First-principles data

Formula	Space group	System	Method	Remark	Result	experiment
Na2MgC2O6	R-3	at 5 GPa	DFT (PBE)	-	change in volume -6.486 %	-
SiSe2	Pa-3	-	HSE06 hybrid DFT	-	calculated band gap 0.00 eV	SiSe2 (phase not stated): band gap = 2.4 eV
Cd4HgSe5	I-4m2, no. 119	-	PBEsol+D3(BJ)	-	lowest optical phonon at the zone centre (negative if imaginary) 20.94 cm⁻¹	-
In4As3P	P-43m	-	GFN1-xTB (tight binding)	-	bulk modulus 56 GPa	-
cubic double perovskite CrO6ReSr2	-	biaxially strained by -1% in the (001) plane	DFT (PBE)	doubtful	density of states within about 0.2 eV of the Fermi level 0.249 states/eV per atom; spin polarisation near the Fermi level -99.86 %; largest spin moment on one atom 2.305 μB; energy relative to the unstrained cell 2.599 meV/atom; mean in-plane stress, positive in tension -3.349 GPa	-
BeLiN	P2_1/c, no. 14	-	vdW-DF2	doubtful: it includes the strain energy of another functional's geometry	formation energy -1.12 eV/atom	-
HfO4Zr	P-4m2, no. 115	shear strain of +1.2% between the [001] and [110] directions	DFT (PBEsol)	without LO-TO splitting	highest zone-center phonon 656 cm-1	-
CHf	P6_3mc, no. 186	-	DFT (PBEsol)	-	volume 14.3 Å³/atom	-
O6PbSr2Zr	Amm2, no. 38	-	DFT (PBE)	-	calculated smallest direct gap 1.430 eV	-
SnTe4W	P3m1, no. 156	-	rVV10	-	formation energy 0.16 eV/atom	-
Hf4N4Cl3Br	-	sheet	DFT (PBEsol)	doubtful	electron affinity 4.12 eV	-
Al5GaP2Sb4	Cm, no. 8	uniaxially strained by +4.5% along [010]	DFT (PBEsol)	-	volume 26.5 Å³/atom	-
AsS3Tl3	R3m, no. 160	biaxially strained by -1% in the (11-20) plane	DFT-LDA	-	electron effective mass 0.29 m_e	-
double perovskite MgO6Sr2W	I4/m, no. 87	uniaxially strained by -0.5% along [001]	SevenNet-l3i5 (machine-learned potential)	-	volume 12.9 Å³/atom	-
SnGeO2	P4/nmm	+1.5% biaxial strain in the (001) plane	HSE06@PBE	-	calculated smallest direct gap 2.600 eV	-
C3GePb3Sn	Pmm2, no. 25	uniaxially strained by -1.5% along [100]	LAK	-	density of states within about 0.2 eV of the Fermi level 0.161 states/eV per atom	-
Al5GaIn2N8	P3m1, no. 156	-	LAK	-	electron effective mass 0.33 m_e	-
CCaO3	Pnma, no. 62	biaxially strained by +1% in the (010) plane	PET-OMat-S (machine-learned potential)	-	volume 13.1 Å³/atom	unstrained CCaO3 (Pnma): volume = 11.35 Å³/atom (diffraction)
Ir2NiSi6	P-3m1, no. 164	-	LAK	doubtful: it includes the strain energy of another functional's geometry	formation energy -0.39 eV/atom	-
AsCs2PTa	Immm, no. 71	-	DFT (PBE)	-	density 4.802 g/cm³; mean distance to the nearest neighbour 2.905 Å; lattice constant a 4.927 Å; lattice constant b 5.089 Å; lattice constant c 15.24 Å; mean distance from the Ta site to its 4 nearest neighbours 2.504 Å	-
Li2CdPd	Fm-3m	-	DFT (PBE)	without LO-TO splitting	highest zone-center phonon 435 cm-1	-
CoK4O7Si2	P-1, no. 2	-	r2SCAN meta-GGA	-	largest spin moment on one atom 2.620 μB	-
Li2AgSbO4	P-6m2	-	PET-MAD-S 1.6 (machine-learned potential)	-	volume 13.2 Å³/atom	-
Ag4FeO3	Cc, no. 9	-	PBE+U	-	lattice constant a 11.34 Å; lattice constant b 5.306 Å; lattice constant c 8.745 Å; β of the conventional cell 112.8 °	-
HfMoTi	Pnma, no. 62	pressure: 10 GPa	r2SCAN+D3(BJ)	-	density of states within about 0.4 eV of the Fermi level 0.861 states/eV per atom	-
3C-SiC	F-43m	-	GFN1-xTB (tight binding)	without LO-TO splitting	highest zone-center phonon 687 cm-1	highest zone-centre phonon = 797.5 cm⁻¹ (3C (zinc blende), 292 K, FTIR reflectance)
AgCu4Pt	Cm, no. 8	-	EAM (force field)	-	bulk modulus 97 GPa	-
AlGaO6Sc2	R3, no. 146	biaxially strained by +3% in the (0001) plane	DFT (PBEsol)	-	calculated smallest direct gap 4.237 eV	-
GeN8Si3Sn2	Pm, no. 6	uniaxially strained by -1.2% along [001]	r2SCAN meta-GGA	-	longest distance from N to its first shell of neighbours 2.030 Å	-
SrAl2TiO6	P4/mmm	on the lattice of SrAl2HfO6	MACE-MPA-0 (machine-learned potential)	-	bulk modulus 170 GPa	-
O5SbV	Amm2, no. 38	-	DFT-LDA	doubtful	electron effective mass 0.37 m_e	-
HP3-S2Si	-	-	r2SCAN+D3(BJ)	doubtful: it includes the strain energy of another functional's geometry	formation energy -0.81 eV/atom	S2Si (Ibam): formation enthalpy = -250.6 kJ/mol (298 K)